First-principles data

Formula	Space group	Case	Method	Remark	Result	measured
Na3SbS4	I-43m	(001) surface, 14.2 Å film	PBEsol	-	ionization potential (IP) 6.15 eV	-
2H-TaS₂	-	2D sheet, 3 monolayers	LDA	-	electronic density of states near the Fermi level (within about 0.2 eV) 0.747 states/eV per atom	-
SiC3	R3m	(11-20) surface, 7.1 Å film	MEAM (force field)	-	E_surf 2.90 J/m2	-
orthorhombic WNb	Cmmm	-	PET-OMAD-S (machine-learned potential)	-	enthalpy of formation -0.02 eV/atom	-
trigonal WTaS₃Se	P3m1	selenium-site bismuth (next to 3 W), substitution level 1/6	LDA	doubtful: it includes the strain energy of another functional's geometry	substitution energy E_sub 2.34 eV	-
SnSSe	-	sheet	r2SCAN	doubtful	ionization potential (IP) 6.41 eV	-
orthorhombic AlRbO₂(010) surface	Pna2₁	11.9 Å thick layer	PBE	-	ionization potential (IP) 4.51 eV	-
WMoS2Te2	P3m1	Fe substituting for W, 1 in 4	HSE06	-	calculated electronic gap between occupied and empty levels 0.156 eV; net spin magnetization integrated over the cell 2 Bohr magnetons; largest local spin magnetic moment μ_spin 3.140 Bohr magnetons	-
Mg2CdZnO4	P4mm	(110) surface, 6.6 Å film	PBEsol	-	mean nearest-neighbour distance 2.101 Å; height difference between the highest and lowest nuclei in the film 4.806 Å; minimum nearest-neighbour distance 2.037 Å	-
monoclinic ordered In₀.₂₅Ga₀.₂₅Al₀.₅P(010) surface	Cm	9.8 Å thick layer	PBEsol	-	mean nearest-neighbour distance 2.364 Å; height difference between the highest and lowest nuclei in the film 8.538 Å; minimum nearest-neighbour distance 2.320 Å	-
alpha-cristobalite SiO2	P41212	-	HSE06	-	calculated bandgap energy 7.36 eV	SiO2 (quartz, P3121): band gap 9.0 eV (approximate)
wurtzite GaP	P63mc	(11-20) surface, 7.7 Å film	LDA	-	electron affinity 3.99 eV	GaP (F-43m): electron affinity 3.75 eV
cubic In₄PN₃	P4̄3m	neutral indium antisite on the phosphorus site, periodic cell with 32 atoms	PBE	-	mean radial displacement of the defect's first coordination shell (positive outward) 0.214 Å; largest host-atom relaxation distance 0.214 Å	-
rhombohedral ordered Ga₀.₅Al₁.₅O₃	R3	neutral lithium at an interstitial site, 40-atom supercell, elemental reference states	SevenNet-l3i5 (machine-learned potential)	-	defect formation enthalpy ΔH_f 0.54 eV	-
SnGeSeTe	R3m	-	PBEsol	-	stiffness matrix element C33 55.83 GPa; stiffness matrix element C44 40.03 GPa; Poisson's ratio (Voigt–Reuss–Hill average) 0.227; longitudinal wave velocity of the polycrystalline aggregate 3.669 km s⁻¹; polycrystalline transverse sound velocity 2.180 km s⁻¹; Θ_D (elastic) 241.4 K	-
ZrBeSi	P63/mmc	(11-20) surface, 5.6 Å film	WC	doubtful: it includes the strain energy of another functional's geometry	E_surf 2.49 J/m2	-
monoclinic ordered TiCl₁.₅I₁.₅	Pm	-	PBE+D2	-	magnetic moment per atom 0.02 μB per atom	-
rutile-type IrO₂(001) surface	-	7.9 Å thick layer	PBEsol	-	E_surf 2.83 J/m2	-
monoclinic ordered Ga₀.₇₅Al₀.₂₅As(010) surface	Cm	10.2 Å thick layer	PBE+D3(BJ)	-	electron affinity 3.94 eV	-
tetragonal Ti₂ZrN₂O(110) surface	I4mm	6.6 Å thick layer	PBEsol	-	electronic density of states near the Fermi level (within about 0.2 eV) 0.446 states/eV per atom	-
Sb2S3	R-3m	sheet, 3 layers	r2SCAN	-	calculated bandgap energy 0.52 eV	bulk Sb2S3 (orthorhombic, Pnma): band gap 1.7 eV (300 K)
orthorhombic SnSi₅(010) surface	Imm2	H-terminated 11.9 Å slab	PBE	-	calculated bandgap energy 0.62 eV	-
2H AlCu₃ martensite(001) surface	-	4.6 Å thick layer	r2SCAN	doubtful	electronic density of states near the Fermi level (within about 0.2 eV) 0.352 states/eV per atom	-
trigonal ordered Mg₀.₅Zn₀.₅O(112̄0) surface	P3m1	8.2 Å thick layer	HSE06@PBE	-	calculated bandgap energy 3.90 eV	Mg0.5Zn0.5O (alloy, P63mc): band gap 4.5 eV (film)